Simulation summary

formula, space group, system, method, volume per atom [Å3/atom], experiment
NiPdSi2, "Pmc2_1, orthorhombic", +3% biaxial strain in the (100) plane, MACE-MPA-0 (machine-learned potential), 13.6, -
fluorite O2Zr, -, -, DFT (LDA), 10.6, volume 11.34 Å³/atom (diffraction)
vacancy-ordered double perovskite Br6K2Os, -, +1% uniaxial strain along [001], DFT-PBEsol, 29.6, unstrained Br6K2Os (Fm-3m): volume 30.35 Å³/atom (diffraction)
Zn2SSe, R3m, -0.8% uniaxial strain along [0001], DFT-PBE, 22.2, -